{"formula": "Ca₃Cr₂Si₃O₁₂", "sg": "Ia-3d", "xc": "vdW-DF3-opt2", "m_spin(Cr) [μB]": 2.38}
{"formula": "Rh", "xc": "optB88-vdW", "G (polycrystalline average) [GPa]": 148, "E (polycrystalline average) [GPa]": 373, "aggregate Poisson's ratio": 0.260, "elastic stiffness coefficient c11 [GPa]": 408, "elastic stiffness coefficient c12 [GPa]": 184, "elastic stiffness coefficient c13 [GPa]": 184, "experiment": "shear modulus 154.2 GPa, Young's modulus 379 GPa (fcc), Poisson's ratio 0.27, C11 412.6 GPa (single crystal, 300 K), C12 194 GPa (fcc, 300 K)"}
{"formula": "Tl4CdI6", "sg": "P4/mnc", "xc": "PBE", "E_form [eV/atom]": -0.6}
{"formula": "PdCrO₂ delafossite", "xc": "MS2", "remark": "in its own antiferromagnetic order", "magnetic moment [μ_B/atom]": 0.0}
{"formula": "KI", "sg": "Fm-3m", "xc": "AM05", "average volume per atom [Å^3/atom]": 46, "experiment": "volume 44.09 Å³/atom (diffraction)"}
{"formula": "Ba3Sr2Ti5O15", "sg": "C2/m", "xc": "HSEsol", "calculated direct gap Eg^dir [eV]": 3.42, "experiment": "Ba0.6Sr0.4TiO3 (alloy, Pm-3m): smallest direct gap 3.55 eV (film, optical transmission)"}
{"formula": "rocksalt EuO", "xc": "revPBE+D3", "E_form [eV/atom]": -2.9, "experiment": "formation enthalpy -592 kJ/mol, or -3.068 eV/atom (298 K)"}
{"formula": "LaCuOS", "sg": "P4/nmm", "xc": "r2SCAN", "calculated direct gap Eg^dir [eV]": 1.93, "experiment": "band gap 3.14 eV (tetragonal, direct)"}
{"formula": "pyrochlore Yb₂Ti₂O₇", "xc": "RPBE", "E_form [eV/atom]": -2.8}
{"formula": "hexagonal TaB₂", "xc": "LAK", "bulk modulus B [GPa]": 311, "experiment": "bulk modulus 336.3 GPa (AlB2-type hexagonal, powder, equation of state from high-pressure X-ray diffraction)"}
{"formula": "MgAl₂O₄ spinel", "xc": "HSEsol", "remark": "the highest of several", "longitudinal optical phonon frequency at the Γ point [1/cm]": 869}
{"formula": "CaTi2O4-type MgCr₂O₄", "xc": "HSEsol", "G (polycrystalline average) [GPa]": 113, "E (polycrystalline average) [GPa]": 290, "aggregate Poisson's ratio": 0.279, "elastic stiffness coefficient c11 [GPa]": 430, "elastic stiffness coefficient c12 [GPa]": 129, "elastic stiffness coefficient c13 [GPa]": 81.7}
{"formula": "tetragonal TlInSe2", "sg": "I4/mcm", "xc": "r2SCANh", "elastic stiffness coefficient c33 [GPa]": 82.9, "elastic stiffness coefficient c44 [GPa]": 11.8, "elastic stiffness coefficient c66 [GPa]": 11.2, "experiment": "C33 83.54 GPa (single crystal, ultrasonic pulse-echo overlap), C44 11.88 GPa (single crystal, ultrasonic pulse-echo overlap), C66 11.24 GPa (single crystal, ultrasonic pulse-echo overlap)"}
{"formula": "D0a NbNi₃", "xc": "rVV10", "E_form [eV/atom]": -0.3, "experiment": "formation enthalpy -127.2 kJ/mol, or -0.3296 eV/atom (powder, calorimetry)"}
{"formula": "TiN", "xc": "r2SCAN+D4", "magnetic moment [μ_B/atom]": 0.0}
{"formula": "Fe₂BP₃O₁₂", "sg": "P6₃/m", "xc": "revPBE", "remark": "in its own antiferromagnetic order", "magnetic moment [μ_B/atom]": 0.0}
{"formula": "tetragonal BiOBr", "sg": "P4/nmm", "xc": "PBEsol", "remark": "the highest of several in any direction", "longitudinal optical phonon frequency at the Γ point [1/cm]": 508}
{"formula": "ZnAl2O4 spinel", "sg": "Fd-3m", "xc": "r2SCAN0", "remark": "the highest polar mode's", "long-wavelength transverse optical (TO) phonon frequency [1/cm]": 679}
{"formula": "CsTmCdTe₃", "sg": "Cmcm", "xc": "RPBE", "average volume per atom [Å^3/atom]": 41, "experiment": "volume 36.54 Å³/atom (293 K, diffraction)"}
{"formula": "LaCuOSe", "sg": "P4/nmm", "xc": "SCAN", "unit cell dimension a [Å]": 4.042, "c-axis length [Å]": 8.797, "experiment": "a = 4.066, c = 8.812 Å"}
{"formula": "double perovskite Ba₂MgWO₆", "sg": "Fm-3m", "xc": "r2SCAN", "unit cell dimension a [Å]": 8.109, "experiment": "a = 8.098 Å"}
{"formula": "RbBiGeS4", "sg": "P21/c", "xc": "r2SCANh", "average volume per atom [Å^3/atom]": 28, "experiment": "volume 27.41 Å³/atom (153 K, diffraction)"}
{"formula": "HoIr₂", "sg": "Fd-3m", "xc": "optB88-vdW", "average volume per atom [Å^3/atom]": 18, "experiment": "volume 17.60 Å³/atom (diffraction)"}
{"formula": "CuB2O4", "sg": "I-42d", "xc": "PBE", "remark": "in its own antiferromagnetic order", "magnetic moment [μ_B/atom]": 0.0}